{"compound": "SnSi5", "space_group": "P3m1", "method": "GFN1-xTB (tight binding)", "remark": "without LO-TO splitting", "ω_max(Γ) [cm^-1]": 466}
{"compound": "AlN", "space_group": "F-43m", "method": "BLYP", "remark": "without LO-TO splitting", "ω_max(Γ) [cm^-1]": 617, "lab value": "AlN (F-43m): highest zone-centre phonon = 646 cm⁻¹ (film, infrared spectroscopic ellipsometry)"}
{"compound": "rock salt ScN", "space_group": "Fm-3m", "method": "PET-MAD-S 1.6 (machine-learned potential)", "remark": "without LO-TO splitting", "ω_max(Γ) [cm^-1]": 363, "lab value": "ScN (Fm-3m): highest zone-centre phonon = 340.7 cm⁻¹ (film, spectroscopic ellipsometry)"}
{"compound": "Pb3SnS2Te2", "space_group": "P4/mmm", "method": "PET-OMat-S (machine-learned potential)", "remark": "without LO-TO splitting", "ω_max(Γ) [cm^-1]": 181}
{"compound": "BaCaW2O8", "space_group": "I-4", "method": "PET-MAD-S 1.6 (machine-learned potential)", "remark": "without LO-TO splitting", "ω_max(Γ) [cm^-1]": 938}
{"compound": "wurtzite ZnS", "method": "DFT (PBEsol)", "remark": "without LO-TO splitting", "ω_max(Γ) [cm^-1]": 337, "lab value": "ZnS (F-43m): highest zone-centre phonon = 276.9 cm⁻¹ (inelastic neutron scattering at room temperature)"}
{"compound": "anatase (TiO2)", "method": "DFT (PBEsol)", "remark": "without LO-TO splitting", "ω_max(Γ) [cm^-1]": 621, "lab value": "highest zone-centre phonon = 639 cm⁻¹ (anatase, powder, Raman)"}
{"compound": "CdZnSi2O6", "space_group": "R3", "method": "MACE-MPA-0 (machine-learned potential)", "remark": "without LO-TO splitting", "ω_max(Γ) [cm^-1]": 749}
{"compound": "MgZn3O4", "space_group": "I-42m", "system": "under biaxial strain of -1.5% in the (100) plane", "method": "PET-OMat-S+D3(BJ) (machine-learned potential)", "remark": "without LO-TO splitting", "ω_max(Γ) [cm^-1]": 546}
{"compound": "MgHgSe2", "space_group": "P3m1", "method": "WC", "remark": "without LO-TO splitting", "ω_max(Γ) [cm^-1]": 275}
{"compound": "Al2NP", "space_group": "R3m", "system": "-0.75% uniaxial strain along [0001]", "method": "DFT (PBE)", "remark": "without LO-TO splitting", "ω_max(Γ) [cm^-1]": 640}
{"compound": "hcp Hf", "space_group": "P63/mmc", "method": "DFT (PBEsol)", "remark": "without LO-TO splitting", "ω_max(Γ) [cm^-1]": 104}
{"compound": "InGaS2", "space_group": "P4/mmm", "method": "PET-MAD-S 1.6 (machine-learned potential)", "remark": "without LO-TO splitting", "ω_max(Γ) [cm^-1]": 234}
{"compound": "Sr2SnO4", "space_group": "I4/mmm", "system": "using the Sr2TiO4 cell parameters", "method": "PET-OMAD-S (machine-learned potential)", "remark": "without LO-TO splitting", "ω_max(Γ) [cm^-1]": 911}
{"compound": "SrMgSe2", "space_group": "R-3m", "system": "(0001)-plane biaxial strain: +1.5%, cell clamped out of plane", "method": "PET-OMat-S+D3(BJ) (machine-learned potential)", "remark": "without LO-TO splitting", "ω_max(Γ) [cm^-1]": 250}
{"compound": "wurtzite InN", "space_group": "P63mc", "system": "-0.75% biaxial strain in the (0001) plane", "method": "DFT (PBEsol)", "remark": "without LO-TO splitting", "ω_max(Γ) [cm^-1]": 570, "lab value": "InN (F-43m): highest zone-centre phonon = 457 cm⁻¹ (film, Raman scattering)"}
{"compound": "RbMg2AsSe", "space_group": "I-4m2", "system": "(001)-plane biaxial strain: -1.5%, cell clamped out of plane", "method": "PET-OMAD-S+D3(BJ) (machine-learned potential)", "remark": "without LO-TO splitting", "ω_max(Γ) [cm^-1]": 340}
{"compound": "MoSeTe", "space_group": "P-6m2", "system": "-3% biaxial strain in the (0001) plane", "method": "DFT-LDA", "remark": "without LO-TO splitting", "ω_max(Γ) [cm^-1]": 352}
{"compound": "ZrS2", "system": "two-dimensional crystal, under an in-plane biaxial strain of +2%", "method": "GFN1-xTB (tight binding)", "remark": "without LO-TO splitting", "ω_max(Γ) [cm^-1]": 267}
{"compound": "YSc", "space_group": "P-6m2", "method": "PET-MAD-S 1.6 (machine-learned potential)", "remark": "without LO-TO splitting", "ω_max(Γ) [cm^-1]": 165}
{"compound": "HfPtSi", "space_group": "F-43m", "method": "r2SCAN meta-GGA", "remark": "without LO-TO splitting", "ω_max(Γ) [cm^-1]": 260}
{"compound": "CdZnTe2", "space_group": "P3m1", "method": "DFT-LDA", "remark": "without LO-TO splitting", "ω_max(Γ) [cm^-1]": 183}
{"compound": "InAlN2", "space_group": "P3m1", "method": "DFT-LDA", "remark": "without LO-TO splitting", "ω_max(Γ) [cm^-1]": 723}
{"compound": "PtCoB2", "space_group": "I-4m2", "method": "PET-OMat-S (machine-learned potential)", "remark": "without LO-TO splitting", "ω_max(Γ) [cm^-1]": 627}
{"compound": "calcite-type ScBO3", "space_group": "R-3c", "method": "DFT (PBE)", "remark": "without LO-TO splitting", "ω_max(Γ) [cm^-1]": 1213}
{"compound": "La2YAlO6", "space_group": "P4/mmm", "method": "PET-OMat-S (machine-learned potential)", "remark": "without LO-TO splitting", "ω_max(Γ) [cm^-1]": 820}
{"compound": "AlSb", "space_group": "F-43m", "system": "+1.5% biaxial strain in the (001) plane", "method": "DFT-LDA", "remark": "without LO-TO splitting", "ω_max(Γ) [cm^-1]": 312, "lab value": "unstrained AlSb (F-43m): highest zone-centre phonon = 319 cm⁻¹ (infrared reststrahlen reflectivity)"}
{"compound": "Ta3NbS8", "system": "two-dimensional crystal, under an in-plane biaxial strain of +3%", "method": "PET-MAD-S 1.6 (machine-learned potential)", "remark": "without LO-TO splitting", "ω_max(Γ) [cm^-1]": 366}
{"compound": "Ge2STe", "space_group": "P4/mmm", "method": "CHGNet 0.3.0 (machine-learned potential)", "remark": "without LO-TO splitting", "ω_max(Γ) [cm^-1]": 66}
{"compound": "Bi2S2Te", "space_group": "I41md", "method": "PET-MAD-S 1.6 (machine-learned potential)", "remark": "without LO-TO splitting", "ω_max(Γ) [cm^-1]": 313}
{"compound": "W2CoNiSi2", "space_group": "R-3m", "method": "SevenNet-l3i5 (machine-learned potential)", "remark": "without LO-TO splitting", "ω_max(Γ) [cm^-1]": 379}
{"compound": "CuAu-I ordered InGaAs2", "space_group": "P-4m2", "method": "r2SCAN meta-GGA", "remark": "without LO-TO splitting", "ω_max(Γ) [cm^-1]": 249}